Computed values

Formula; Symmetry; Case; Functional; Remark; Result; measured
Al4S4BrClI2; P1; -; HSE06+D3(BJ); -; lowest zone-center optical phonon frequency (negative if imaginary) 39.86 cm-1; -
Ti3SnO8; Immm; -; rigid-ion Morse (force field); doubtful: the cell and its end members may not have kept one structure; formation energy referenced to the P42/mnm phases of TiO2 and SnO2 6.838 meV per atom; -
Ba3Y; Fm-3m; -; hybrid DFT (HSE06); -; ΔE_f 0.23 eV atom⁻¹; -
NbMoS3Se; P3m1; +0.75% uniaxial strain parallel to [11-20]; rVV10; without LO-TO splitting; highest optical phonon frequency at Γ 396 cm-1; -
RbMoF6; R-3; -; DFT (r2SCAN); -; ΔE_f -2.90 eV atom⁻¹; formation enthalpy -2099 kJ/mol (298 K, alkaline hypochlorite hydrolysis calorimetry)
Sc2SiGeSe6; R3; biaxial ε_∥ = -1.5%, (0001) plane; MACE-MPA-0+D3(BJ) (machine-learned potential); -; "elastic strain energy 3.894 meV per atom; mean biaxial stress (tension positive) -1.811 GPa"; -
MgAgAs-type TiPtGe; -; uniaxially strained by +1.5% along [110], zero transverse strain; B1WC; -; calculated electronic band gap 1.73 eV; -
Ge3C; P-4m2; -; PET-OMAD-S (machine-learned potential); -; bulk modulus B_0 103 GPa; -
NbMo2CN2; Amm2; -; optB86b-vdW; doubtful: it includes the strain energy of another functional's geometry; ΔE_f -0.77 eV atom⁻¹; -
Sn3TeSe5; P3m1; -; optB88-vdW; -; mean atomic volume 28.4 Å³ per atom; -
TiMnCoSn; F-43m; -; HISS; -; calculated electronic band gap 1.25 eV; -
SrSn2Te3; C2/m; -; DFT-PBEsol; -; mean atomic volume 33.1 Å³ per atom; -